At the PBEsol+SOC level, ThS2 (Fm-3m) shows a volume per atom of 24 A^3/atom. Measurements on ThS2 (Pnma) find a volume of 22.25 Å³/atom (diffraction).
According to PET-OMat-S (machine-learned potential), AgRbS3 (C2/c) has a volume per atom of 29 A^3/atom.
At the r2SCAN meta-GGA level, Al4NiIrRu2 (Pmm2) shows a volume per atom of 13 A^3/atom.
At the PET-OMat-S (machine-learned potential) level, Hg2NI (P63/mmc) shows a volume per atom of 30 A^3/atom.
At the BEEF-vdW level, In6BiSb2Se3 (C2/m) shows a volume per atom of 29 A^3/atom.
According to MS0, YPdAs (Pnma) has a volume per atom of 19 A^3/atom.
At the Stillinger-Weber (force field) level, Zn2Cd3Te3Se2 (Cm) shows a volume per atom of 29 A^3/atom.
At the r²SCAN+SOC level, Al6RuSi2 (P-62m) shows a volume per atom of 16 A^3/atom.
At the MACE-MPA-0+D3(BJ) (machine-learned potential) level, Zr2N2BrI (Pmm2) shows a volume per atom of 23 A^3/atom.
According to HSE06 hybrid DFT, CuNaRbP (P21/m) has a volume per atom of 27 A^3/atom.
At the DFT (PBEsol) level, NbTaGa2O8 (P2) shows a volume per atom of 11 A^3/atom.
At the MACE-MPA-0 (machine-learned potential) level, AgCu3Y4Se8 (P3m1) shows a volume per atom of 24 A^3/atom.
At the r2SCAN meta-GGA level, magnesium acetylide (MgC2) (P42/mnm) shows a volume per atom of 13 A^3/atom.
According to DFT (PBEsol), Pb3SnIr4 (Imm2) has a volume per atom of 20 A^3/atom.
At the r²SCAN+D4 level, MgZn5O6 (C2/m) shows a volume per atom of 10 A^3/atom.
According to PET-OMAD-S (machine-learned potential), TiNb7 (I4/mmm) has a volume per atom of 17 A^3/atom.
According to r2SCAN meta-GGA, CoIr2Pt3 (Cmmm) has a volume per atom of 14 A^3/atom.
At the r2SCAN meta-GGA level, HfCu2S2Se (C2/m) shows a volume per atom of 20 A^3/atom.
At the PET-OMat-S+D3(BJ) (machine-learned potential) level, Mg2TiGeN4 (Pmn21) shows a volume per atom of 12 A^3/atom.
At the DFT (PBEsol) level, TaSr2N3 (C2/c) shows a volume per atom of 17 A^3/atom. As measured, TaSr2N3 (C2/c) has a volume of 17.68 Å³/atom (diffraction).
According to PET-OMAD-S (machine-learned potential), Sn2In3Pd2AgCu4 (Cm) has a volume per atom of 19 A^3/atom.
According to PET-OMAD-S (machine-learned potential), Al6Cu (C2/m) has a volume per atom of 15 A^3/atom.
According to MACE-MPA-0 (machine-learned potential), Cu3PtY3La (Pmm2) has a volume per atom of 23 A^3/atom.
At the AM05 level, IrCrTiHf (I4/mmm) shows a volume per atom of 15 A^3/atom.